Simulation summary

When MoSTe (R3m) is calculated with PET-OMat-S+D3(BJ) (machine-learned potential) (remark: without LO-TO splitting), the top optical phonon is 427 cm⁻¹.
We ran PET-OMat-S (machine-learned potential) on Ge3Si3N8 (R3) (remark: without LO-TO splitting) and found that its top optical phonon is 880 cm⁻¹.
When carbon (R-3m) is calculated with rVV10 (remark: without LO-TO splitting), the top optical phonon is 1563 cm⁻¹. Measurements on C (diamond, Fd-3m) find a highest zone-centre phonon of 1332.3 cm⁻¹ (Raman).
We ran PET-OMat-S (machine-learned potential) on TiW5N6 (P-31m) (remark: without LO-TO splitting) and found that its top optical phonon is 612 cm⁻¹.
We ran MACE-MPA-0+D3(BJ) (machine-learned potential) on InGaAl2O6 (R3) (remark: without LO-TO splitting) and found that its top optical phonon is 686 cm⁻¹.
We ran GGA-PBE on AlB2-type yttrium diboride (P6/mmm) (under biaxial strain of +2.4% in the (0001) plane, other dimensions fixed) (remark: without LO-TO splitting) and found that its top optical phonon is 571 cm⁻¹.
When rutile HfO2 (P42/mnm) is calculated with PET-OMat-S (machine-learned potential) (remark: without LO-TO splitting), the top optical phonon is 774 cm⁻¹. Measurements on HfO2 (P21/c) find a highest zone-centre phonon of 773 cm⁻¹ (Raman scattering).
We ran MACE-MPA-0 (machine-learned potential) on Cd2STe (P3m1) (biaxial ε_∥ = +3%, (0001) plane) (remark: without LO-TO splitting) and found that its top optical phonon is 223 cm⁻¹.
We ran PBE+D3(BJ) on cadmium dichloride (P-3m1) (remark: without LO-TO splitting) and found that its top optical phonon is 225 cm⁻¹.
When KCuHgI4 (P222) is calculated with GGA-PBE (remark: without LO-TO splitting), the top optical phonon is 125 cm⁻¹.
When GaAlAsSb (R3m) is calculated with PET-MAD-S 1.6 (machine-learned potential) (remark: without LO-TO splitting), the top optical phonon is 329 cm⁻¹.
We ran PET-OMat-S (machine-learned potential) on silver chromium disulfide (R3m) (under biaxial strain of +2% in the (0001) plane, other dimensions fixed) (remark: without LO-TO splitting) and found that its top optical phonon is 348 cm⁻¹.
We ran GGA-PBEsol on SiGe (R3m) (under biaxial strain of +1% in the (0001) plane, other dimensions fixed) (remark: without LO-TO splitting) and found that its top optical phonon is 449 cm⁻¹. In experiments on Si0.5Ge0.5 (diamond-type random alloy, Fd-3m), the highest zone-centre phonon is 490 cm⁻¹ (film, 300 K, Raman scattering).
When C40 chromium disilicide (pressurized to 3 GPa) is calculated with PET-OMat-S+D3(BJ) (machine-learned potential) (remark: without LO-TO splitting), the top optical phonon is 500 cm⁻¹. In experiments on CrSi2 (P6222), the highest zone-centre phonon is 456 cm⁻¹ (the highest Raman-active mode, at 295 K, by Raman spectroscopy, on a single crystal).
We ran PET-OMat-S (machine-learned potential) on HfZrWMo3 (R3m) (remark: without LO-TO splitting) and found that its top optical phonon is 323 cm⁻¹.
When HgZnSeTe (P3m1) is calculated with PET-MAD-S 1.6 (machine-learned potential) (remark: without LO-TO splitting), the top optical phonon is 203 cm⁻¹.
We ran GGA-PBE on Sc3AlGaN5 (Imm2) (biaxial ε_∥ = +2.25%, (010) plane) (remark: without LO-TO splitting) and found that its top optical phonon is 620 cm⁻¹.
When Al5P4As (I-4) is calculated with GFN1-xTB (tight binding) (remark: without LO-TO splitting), the top optical phonon is 398 cm⁻¹.
We ran PET-OMat-S (machine-learned potential) on an ultrathin sheet of Sb2SeTe2 (-1.5% in-plane biaxial strain) (remark: without LO-TO splitting) and found that its top optical phonon is 182 cm⁻¹.
We ran MACE-MPA-0 (machine-learned potential) on SnSrZr2O6 (Amm2) (remark: without LO-TO splitting) and found that its top optical phonon is 726 cm⁻¹.
When beta-trisilicon tetranitride (relaxed from P63/m) is calculated with GGA-PBE (remark: without LO-TO splitting), the top optical phonon is 1028 cm⁻¹. In the lab, it shows a highest zone-centre phonon of 1045 cm⁻¹ (beta, ceramic, 300 K, micro-Raman).
When CaF2-type cobalt disilicide (biaxial ε_∥ = +2.4%, (001) plane) is calculated with GGA-PBE (remark: without LO-TO splitting), the top optical phonon is 352 cm⁻¹.
When a sheet of WSSe (-0.8% biaxial strain in its plane) is calculated with GGA-PBEsol (remark: without LO-TO splitting), the top optical phonon is 422 cm⁻¹.
We ran MACE-MPA-0+D3(BJ) (machine-learned potential) on an ultrathin sheet of Sn2CO2 (+3% in-plane biaxial strain) (remark: without LO-TO splitting) and found that its top optical phonon is 508 cm⁻¹.